Calculated properties

InGaNAs (space group R3m), at 8 GPa by PBE → V/N 18 A^3/atom
Ag4InBi (space group P-6m2) by r²SCAN → V/N 21 A^3/atom
Mo3S8Zr (space group Pmm2), (010) biaxial strain, ε = +1.2% by GFN1-xTB (tight binding) (remark: doubtful: it relaxed to a cell whose proportions differ from the given one's by over 8%) → V/N 19 A^3/atom
ordered MgS0.5Se0.5 (space group P-4m2), (001) biaxial strain, ε = +2% by PBE → V/N 26 A^3/atom
Ag2O2Zn (space group P2_1/c) by vdW-DF-cx → V/N 14 A^3/atom
CaCdO3Zn (space group P3m1) by PBEsol → V/N 15 A^3/atom
In2Al2N3As (space group Cm), +1.2% uniaxial strain along [010] by PET-OMAD-S (machine-learned potential) → V/N 15 A^3/atom
IrO2 (space group P42/mnm), -1.5% biaxial strain in the (001) plane by PBEsol → V/N 10 A^3/atom; vs lab value: unstrained IrO2 (P42/mnm): volume = 10.68 Å³/atom (diffraction)
TaTi3Si4 (space group Pmmm), -3% uniaxial strain along [001] by PET-MAD-S 1.6 (machine-learned potential) → V/N 15 A^3/atom
Pb4Mg4S7Se (space group Cm) by CHGNet 0.3.0 (machine-learned potential) (remark: doubtful: it relaxed to a cell whose proportions differ from the given one's by over 8%) → V/N 28 A^3/atom
Bi2O3 (space group Fd-3m) by rev-vdW-DF2 → V/N 18 A^3/atom; vs lab value: Bi2O3 (P-421c): volume = 16.91 Å³/atom (diffraction)
C2MoSi (space group P6_3mc) by SevenNet-l3i5 (machine-learned potential) → V/N 12 A^3/atom